Calculated properties

| Formula | Symmetry | Case | Method | Remark | Atomic volume [A^3/atom] | experiment |
|---|---|---|---|---|---|---|
| AgCuAl6 | P4/mmm | (001) in-plane biaxial strain of -0.8% | EAM (force field) | - | 16.0 | - |
| GaAs | P6_3/mmc | - | rSCAN | - | 19.1 | GaAs (F-43m): volume 22.59 Å³/atom (diffraction) |
| La4B2N5 | C2/m | - | DFT (PBE) | - | 15.2 | - |
| PdNi3Si4 | R3 | - | MACE-MPA-0 (machine-learned potential) | - | 11.9 | - |
| ordered Ta0.5Nb0.5N | Pmm2 | - | MACE-MPA-0 (machine-learned potential) | - | 10.9 | - |
| Li2NbBiO6 | R-3 | - | SevenNet-l3i5 (machine-learned potential) | - | 11.7 | - |
| PbHgO2 | Pmma | - | DFT (PBE) | - | 17.0 | - |
| ordered Zr0.2Ti0.8N | I4/m | - | DFT (PBE) | - | 10.2 | - |
| LaIrGe3 | I4mm | - | DFT (PBE) | - | 20.4 | - |
| CaMgZn4As4 | P2/m | (001) in-plane biaxial strain of -1.2% | DFT (PBEsol) | - | 19.2 | - |
| α-Hf | - | - | DFT (PBE) | - | 22.5 | volume 22.35 Å³/atom (diffraction) |
| Fe5Rh4Cu | P4/m | - | DFT (PBE) | - | 13.3 | - |
| TaMoTe4 | P-6m2 | - | r²SCAN+rVV10 | - | 26.7 | - |
| SrLaAlO4 | I4mm | - | DFT (PBEsol) | - | 12.5 | - |
| ordered GaP0.5As0.5 | Ima2 | - | GFN1-xTB (tight binding) | - | 23.2 | - |
| CrMoO6 | P4/mmm | under 7.5 GPa | DFT (PBEsol) | doubtful | 12.2 | - |
| ordered Sn0.125Si0.875 | P2_1/m | uniaxial strain ∥ [001]: +0.8% | MACE-MPA-0 (machine-learned potential) | - | 22.1 | - |
| WSiC2 | P3m1 | - | PET-OMat-S (machine-learned potential) | - | 11.7 | - |
| Mn2PAs | Pmc21 | +0.75% biaxial strain in the (001) plane | SevenNet-0 (machine-learned potential) | - | 13.1 | - |
| delta-MoN | P63mc | +3% uniaxial strain along [0001] | MACE-MPA-0 (machine-learned potential) | doubtful | 10.1 | unstrained MoN (P63mc): volume 10.01 Å³/atom (diffraction) |
| Al3Ga3WO12 | R3 | - | DFT (PBE) | - | 9.8 | - |
| C14 TiZn2 | - | (0001) in-plane biaxial strain of +3% | PET-OMat-S (machine-learned potential) | - | 15.8 | unstrained TiZn2 (P63/mmc): volume 15.19 Å³/atom (diffraction) |
| ordered LiTa0.5Nb0.5O3 | R-3 | (10-10) in-plane biaxial strain of -1% | DFT (PBE) | - | 10.7 | - |
| TiWO5 | I4mm | - | rVV10 | - | 17.9 | - |